Simulation summary

HSE06 hybrid DFT run on Cu2SiY [P63/mmc, hexagonal] (remark: without LO-TO splitting) finished: highest zone-center phonon frequency = 318 cm⁻¹
GGA-PBEsol run on Ba2Mn2O8Sr [R-3m, rhombohedral], +0.75% isotropic strain within the (0001) plane (remark: without LO-TO splitting) finished: highest zone-center phonon frequency = 861 cm⁻¹
MACE-MPA-0 (machine-learned potential) run on CdGeO4Pb [Pmc21, orthorhombic], -0.8% isotropic strain within the (100) plane (remark: without LO-TO splitting) finished: highest zone-center phonon frequency = 457 cm⁻¹
HSE06 hybrid DFT run on BaEu3Zn2 [P4mm, tetragonal] (remark: without LO-TO splitting) finished: highest zone-center phonon frequency = 110 cm⁻¹
r2SCAN meta-GGA run on LiNbO3-type MgO3Si (remark: without LO-TO splitting) finished: highest zone-center phonon frequency = 859 cm⁻¹ [expt.: MgO3Si (R-3): highest zone-centre phonon = 802 cm⁻¹ (powder, 293 K, Raman spectroscopy)]
GGA-PBEsol run on VW3CN3 [Amm2] (remark: without LO-TO splitting) finished: highest zone-center phonon frequency = 695 cm⁻¹
GGA-PBEsol run on Al3CuMoNb [R3m, rhombohedral] (remark: without LO-TO splitting) finished: highest zone-center phonon frequency = 562 cm⁻¹
GGA-PBEsol run on CaCuGa2Ni [I-4m2, tetragonal] (remark: without LO-TO splitting) finished: highest zone-center phonon frequency = 242 cm⁻¹
PET-OMat-S (machine-learned potential) run on Hg4MgSe4Te [I-4m2, tetragonal], (001) biaxial strain, ε∥ = +3.6%, ε⊥ = 0 (remark: without LO-TO splitting) finished: highest zone-center phonon frequency = 237 cm⁻¹
MACE-MPA-0 (machine-learned potential) run on AgC2Rb [P4/mmm, tetragonal] (remark: without LO-TO splitting) finished: highest zone-center phonon frequency = 1908 cm⁻¹ [expt.: highest zone-centre phonon = 1961 cm⁻¹ (powder, Raman)]
rVV10 run on WMo3S8 [P-6m2] (remark: without LO-TO splitting) finished: highest zone-center phonon frequency = 446 cm⁻¹
GGA-PBEsol run on Cd2SnSiAs4 [I-4] (remark: without LO-TO splitting) finished: highest zone-center phonon frequency = 367 cm⁻¹
r2SCAN meta-GGA run on BaGeO3 [R-3, rhombohedral], +0.5% isotropic strain within the (11-20) plane (remark: without LO-TO splitting) finished: highest zone-center phonon frequency = 692 cm⁻¹
SevenNet-0 (machine-learned potential) run on CdSn2As2 [R-3m], +4.5% shear strain between [11-20] and [1-100] (remark: without LO-TO splitting) finished: highest zone-center phonon frequency = 157 cm⁻¹
GGA-PBEsol run on CdHgZn2Se4 [Cm], -2% uniaxial strain along [100] (remark: without LO-TO splitting) finished: highest zone-center phonon frequency = 210 cm⁻¹
HSEsol run on MoRu [Pmma] (remark: without LO-TO splitting) finished: highest zone-center phonon frequency = 211 cm⁻¹
PET-MAD-S 1.6 (machine-learned potential) run on BaF6Si [Fm-3m, cubic] (remark: without LO-TO splitting) finished: highest zone-center phonon frequency = 706 cm⁻¹
GGA-PBEsol run on Cd3Hg2S5 [I-4m2] (remark: without LO-TO splitting) finished: highest zone-center phonon frequency = 284 cm⁻¹
SevenNet-l3i5 (machine-learned potential) run on Hf2Ti2CN3 [P3m1] (remark: without LO-TO splitting) finished: highest zone-center phonon frequency = 737 cm⁻¹
r2SCAN meta-GGA run on Al3Co2Rh [Cmmm, orthorhombic], same cell size and shape as Ru2RhAl3 (remark: without LO-TO splitting) finished: highest zone-center phonon frequency = 328 cm⁻¹
r2SCAN meta-GGA run on Ru2Si [P-62m] (remark: without LO-TO splitting) finished: highest zone-center phonon frequency = 465 cm⁻¹
GGA-PBEsol run on Fe2V [Immm, orthorhombic] (remark: doubtful; without LO-TO splitting) finished: highest zone-center phonon frequency = 292 cm⁻¹
GGA-PBEsol run on MgTe2Zn [P-4m2, tetragonal] (remark: without LO-TO splitting) finished: highest zone-center phonon frequency = 298 cm⁻¹
PET-OMat-S (machine-learned potential) run on AsGaIn2N2 [P3m1, trigonal] (remark: without LO-TO splitting) finished: highest zone-center phonon frequency = 579 cm⁻¹
MACE-MPA-0+D3(BJ) (machine-learned potential) run on AuK5O2Se [P4/mmm, tetragonal] (remark: without LO-TO splitting) finished: highest zone-center phonon frequency = 587 cm⁻¹
GGA-PBEsol run on AsIn4Sb3 [Pmm2, orthorhombic], +2% isotropic strain within the (001) plane (remark: doubtful: differences from other cells or methods may come from unequal k-meshes, smearings or other settings; without LO-TO splitting) finished: highest zone-center phonon frequency = 196 cm⁻¹
PET-OMAD-S (machine-learned potential) run on AuInY2 [P4/mmm, tetragonal] (remark: without LO-TO splitting) finished: highest zone-center phonon frequency = 153 cm⁻¹
PBE0 run on AgCl3Na2 [Immm, orthorhombic], -2% isotropic strain within the (001) plane (remark: without LO-TO splitting) finished: highest zone-center phonon frequency = 207 cm⁻¹
PET-OMAD-S+D3(BJ) (machine-learned potential) run on La2MgO6Sn [R-3, rhombohedral], +2.4% axial strain along [0001] at fixed cross-section (remark: without LO-TO splitting) finished: highest zone-center phonon frequency = 623 cm⁻¹ [expt.: unstrained La2MgO6Sn (P21/c): highest zone-centre phonon = 668.6 cm⁻¹ (powder, Raman)]
PET-OMAD-S (machine-learned potential) run on CaIrRuSi2 [I-4m2, tetragonal] (remark: without LO-TO splitting) finished: highest zone-center phonon frequency = 404 cm⁻¹
GGA-PBEsol run on AgPdSc [Cmcm, orthorhombic] (remark: without LO-TO splitting) finished: highest zone-center phonon frequency = 247 cm⁻¹
SevenNet-l3i5+D3(BJ) (machine-learned potential) run on Bi2Mg2Sr [I4/mmm, tetragonal], +2% isotropic strain within the (001) plane (remark: without LO-TO splitting) finished: highest zone-center phonon frequency = 213 cm⁻¹